Within PBEsol+DMFT, Co2AgCuAl6 (space group P3m1) is found to have a calculated bandgap energy of 0.0 eV.

Within r2SCAN0, Sr4Bi2O (space group I4mm) is found to have a calculated bandgap energy of 2.4 eV.

Within DFT-PBEsol, Cr2PtCu (space group P4/mmm) is found to have a calculated bandgap energy of 0.0 eV.

Within hybrid DFT (HSE06), PbZrO3 (space group R-3) (uniaxially strained by +1% along [0001]) (remark: doubtful: it relaxed to a cell whose proportions differ from the given one's by over 8%) is found to have a calculated bandgap energy of 4.0 eV.

HfZrW4 (space group F-43m) was studied in HSE12s+SOC, where its calculated bandgap energy equals 0.0 eV.

Fe2Ni5Pd5 (space group Pmm2) (Pmm2-type order, 38% pairs of dissimilar atoms) was studied in DFT (r2SCAN), where its calculated bandgap energy equals 0.0 eV.

Within LAK, Fe4CoNi3 (space group P4mm) (+3% (100) biaxial strain) is found to have a calculated bandgap energy of 0.0 eV.

CuBSSe (space group Cc) was studied in M05-2X, where its calculated bandgap energy equals 4.8 eV.

Within HISS, Ni3N (space group P6322) (+2% biaxial strain in the (10-10) plane) is found to have a calculated bandgap energy of 0.0 eV.

Within DFT (r2SCAN), Nb2TiTa2C5 (space group R3m) (under an applied pressure of 8 GPa) is found to have a calculated bandgap energy of 0.0 eV.

Within AM05, CrB-type NbB (space group Cmcm) is found to have a calculated bandgap energy of 0.0 eV. In experiments on it, the band gap is 0 eV (B_f, a metal, no gap).

Within r2SCANh, Bi2Ge2O7 (space group Fd-3m) (at the lattice parameters of Bi2Sn2O7) is found to have a calculated bandgap energy of 2.8 eV.

Within hybrid DFT (HSE06), PbSnO3 (space group R-3) (+4.5% uniaxial strain along [1-100]) is found to have a calculated bandgap energy of 3.9 eV. Experimentally, unstrained PbSnO3 (Fd-3m) has a band gap of 2.8 eV (powder, UV-vis diffuse reflectance).

Ge8H26Al2N4 (space group P-1) was studied in rSCAN, where its calculated bandgap energy equals 3.7 eV.

Within hybrid DFT (HSE06), CrPt2 (space group Immm) (at the lattice parameters of NbPt2) is found to have a calculated bandgap energy of 0.0 eV.

Within hybrid DFT (HSE06), NiSiS2Se (space group C2/m) (at the lattice parameters of PdSiS2Se) is found to have a calculated bandgap energy of 2.2 eV.

Within hybrid DFT (HSE06), In4BP5 (space group R3m) (at the lattice parameters of Ga4BP5) (remark: doubtful) is found to have a calculated bandgap energy of 0.4 eV.

IrCo5Ni (space group Cmmm) was studied in hybrid DFT (HSE06), where its calculated bandgap energy equals 0.0 eV.

Within DFT-PBEsol, SnAsO4F (space group C2/m) is found to have a calculated bandgap energy of 2.2 eV.

C4H9NO2Se (space group P-1) (on the lattice of C4H9NO2S) was studied in r2SCAN+D3(BJ), where its calculated bandgap energy equals 4.2 eV.

CaCu2VS4 (space group I-42m) (at 3 GPa) was studied in DFT-PBEsol, where its calculated bandgap energy equals 0.0 eV.

Cs2LiRhF6 (space group Fm-3m) was studied in hybrid DFT (HSE06), where its calculated bandgap energy equals 4.4 eV.

V3PdCu (space group I4mm) (+3% (001) biaxial strain) was studied in DFT (LDA), where its calculated bandgap energy equals 0.0 eV.

Within hybrid DFT (HSE06), Au2WS4 (space group I-42m) is found to have a calculated bandgap energy of 1.2 eV.